{"formula": "beta-tin monosulfide", "case": "biaxially strained by +1% in the (001) plane", "xc": "hybrid DFT (HSE06)", "longest Sn–neighbour distance in the first coordination sphere [Å]": 2.910, "strain perpendicular to the (001) plane [%]": -0.518}
{"formula": "Sr2CuF6", "sg": "Cmce", "case": "+1% uniaxial strain along [100]", "xc": "PET-OMat-S (machine-learned potential)", "strain energy Es [meV per atom]": 0.442, "uniaxial stress (tension positive) [GPa]": 0.913}
{"formula": "AsCaIn2", "sg": "#123", "xc": "WC", "compression modulus [GPa]": 45}
{"formula": "B3Mg2", "sg": "#12", "xc": "DFT (r2SCAN)", "remark": "doubtful: the cell's symmetry or starting geometry may have kept it from a lower structure", "mass density [g/cc]": 1.996, "mean distance to the closest neighbouring atom [Å]": 1.888, "a-axis lattice constant [Å]": 5.066, "unit cell dimension b [Å]": 5.051, "cell length c [Å]": 5.300, "β angle of the conventional unit cell [degrees]": 96.11}
{"formula": "HfLaO6Sb", "sg": "#149", "case": "biaxially strained by +1% in the (11-20) plane", "xc": "PBEsol0", "theoretical minimum direct band gap [eV]": 5.843, "median energy of optical transitions [eV]": 11.38}
{"formula": "Co6MoTi8W", "sg": "#139", "xc": "MACE-MPA-0 (machine-learned potential)", "volume [Å3/atom]": 13.9}
{"formula": "CoFePd6", "sg": "#123", "case": "biaxially strained by -1.5% in the (001) plane", "xc": "rVV10", "volume [Å3/atom]": 14.7}
{"formula": "CoPd2Pt", "sg": "#47", "xc": "hybrid DFT (HSE06)", "mean density of states in a window of roughly ±0.2 eV centred on EF [states/eV per atom]": 0.455, "spin polarization near the Fermi level [%]": -43.10, "Voigt–Reuss–Hill shear modulus [GPa]": 58.22, "E_Hill [GPa]": 157.8, "max. atomic spin moment ms [μ_B]": 2.548, "Hill-averaged Poisson ratio": 0.355}
{"formula": "Cs2ScTe4Y", "sg": "#164", "xc": "SevenNet-l3i5 (machine-learned potential)", "compression modulus [GPa]": 27}
{"formula": "FeGeReRh", "sg": "#216", "xc": "hybrid DFT (HSE06)", "remark": "doubtful: the cell is unstable against strain in DFT", "Voigt–Reuss–Hill shear modulus [GPa]": 24.85, "E_Hill [GPa]": 71.82, "c11 [GPa]": 222.6, "c12 [GPa]": 215.1, "c44 [GPa]": 65.98, "Hill-averaged Poisson ratio": 0.445}
{"formula": "Au2CuSc3", "sg": "#164", "xc": "DFT-PBEsol", "mean density of states in a window of roughly ±0.4 eV centred on EF [states/eV per atom]": 0.828, "Voigt–Reuss–Hill shear modulus [GPa]": 39.16, "E_Hill [GPa]": 105.1, "c11 [GPa]": 172.6, "c12 [GPa]": 86.23, "c13 [GPa]": 76.39}
{"formula": "MoSi4W2Zr", "sg": "#12", "xc": "DFT-PBEsol", "formation energy from the elements [eV atom⁻¹]": -0.10}
{"formula": "CdSe2Zn", "sg": "#156", "case": "biaxially strained by -2.4% in the (0001) plane", "xc": "hybrid DFT (HSE06)", "theoretical band gap [eV]": 1.41, "experiment": "unstrained CdSe2Zn (alloy, F-43m): band gap = 2.1 eV (experimental value quoted from Adachi's 2009 compilation)"}
{"formula": "MgS2V", "sg": "#12", "xc": "DFT (r2SCAN)", "longitudinal acoustic velocity (polycrystalline average) [km s⁻¹]": 6.952, "shear sound speed (polycrystalline) [km s⁻¹]": 4.123, "θD from the mean sound velocity [K]": 530.2}
{"formula": "Al2GeS", "sg": "I-42d", "case": "at 2 GPa", "xc": "DFT (r2SCAN)", "CBM effective mass [m_e]": 0.31}
{"formula": "BiNaO6SnSr", "sg": "#216", "xc": "DFT (r2SCAN)", "theoretical band gap [eV]": 0.00}
{"formula": "Ga3LaNi", "sg": "#107", "xc": "DFT-PBEsol", "volume [Å3/atom]": 18.3}
{"formula": "Ge5MoRh4", "sg": "P4/mmm", "xc": "SCAN", "mean density of states in a window of roughly ±0.2 eV centred on EF [states/eV per atom]": 0.614}
{"formula": "MgAg2GeSe4", "sg": "P1", "xc": "sX-LDA", "median energy of optical transitions [eV]": 5.109}
{"formula": "CrRh2Pb", "sg": "I4/mmm", "case": "+2% biaxial strain in the (001) plane", "xc": "PBEsol+SOC", "total magnetic moment per atom [Bohr magnetons per atom]": 0.00}
{"formula": "B2 AgCd", "case": "biaxially strained by +2.25% in the (001) plane", "xc": "DFT (r2SCAN)", "volume [Å3/atom]": 18.8, "experiment": "unstrained AgCd (Pm-3m): volume = 18.46 Å³/atom (diffraction)"}
{"formula": "Se2SnTe2Ti", "sg": "#10", "xc": "LDA (VWN)", "mean density of states in a window of roughly ±0.2 eV centred on EF [states/eV per atom]": 0.550}
{"formula": "AuPdSn6", "sg": "#148", "xc": "DFT-PBEsol", "formation energy from the elements [eV atom⁻¹]": -0.17}
{"formula": "As2GaIn3Sb2", "sg": "#42", "case": "biaxially strained by -1.5% in the (001) plane", "xc": "mBJ", "theoretical band gap [eV]": 0.32}